Calculated properties

With r2SCAN, we obtain for ordered BaHf₀.₅Ti₀.₅O₃ (Fm-3m, #225) a bulk modulus B of 176 GPa.
Calculations on a cubic sodium chloride (100)/tetragonal platinum(II) sulfide (110) heterostructure, fit 2 with r2SCAN+rVV10 with HSE06 band edges yield a valence band offset E_v(film) − E_v(substrate) of -2.51 eV and a conduction band offset E_c(film) − E_c(substrate) of 2.61 eV.
Calculations on a tetragonal lanthanum oxychloride (001)/double perovskite tricalcium tungstate (001) heterostructure with r2SCAN+rVV10 with HSE06 band edges yield a valence band offset E_v(film) − E_v(substrate) of -0.574 eV and a conduction band offset E_c(film) − E_c(substrate) of 0.409 eV.
Experimentally, La2O3 (P-3m1) has a formation enthalpy of -1793 kJ/mol (298 K, combustion calorimetry). With r2SCAN, we obtain for A-type La₂O₃ a ΔE_f of -3.68 eV per atom.